DFT results

Task: estimate the PBE+D3(BJ) result for β-InSe.
Answer: atomic volume 29.2 Å³ per atom

Task: estimate the Stillinger-Weber (force field) result for ZnHgSeTe [R3m].
Answer: atomic volume 27.7 Å³ per atom

Task: estimate the GGA-PBEsol result for SnSi3C4 [Cm].
Answer: atomic volume 11.9 Å³ per atom

Task: estimate the rev-vdW-DF2 result for ordered W₀.₂₅Mo₀.₇₅Se₂ [Pmm2].
Answer: atomic volume 20.5 Å³ per atom

Task: estimate the MACE-MPA-0 (machine-learned potential) result for Pd₅PtGe₃ [Amm2].
Answer: atomic volume 15.6 Å³ per atom

Q: What does GGA-PBE give for MgCdCu₄Si₂Se₈ [Pm]?
A: The atomic volume is 23.1 Å³ per atom.

Task: estimate the PET-OMAD-S+D3(BJ) (machine-learned potential) result for SnSSe [P3m1].
Answer: atomic volume 22.4 Å³ per atom

Q: What does PET-OMAD-S (machine-learned potential) give for Zr₂HfGeO₈ [I4̄]?
A: The atomic volume is 10.8 Å³ per atom.

Q: What does GGA-PBE give for Zr₃CN₂ [P3̄m1]?
A: The atomic volume is 12.5 Å³ per atom.

Q: What does SevenNet-l3i5+D3(BJ) (machine-learned potential) give for ScAlO₃ [R3m]?
A: The atomic volume is 10.4 Å³ per atom.
Measurements on ScAlO3 (Pnma) find a volume of 9.30 Å³/atom (293 K, diffraction).

Q: What does GGA-PBE give for Sn₂SiGe₃ [Cm]?
A: The atomic volume is 27.1 Å³ per atom.

Q: What does GGA-PBEsol give for EuLuV2Se8 [I-4m2]?
A: The atomic volume is 27.0 Å³ per atom.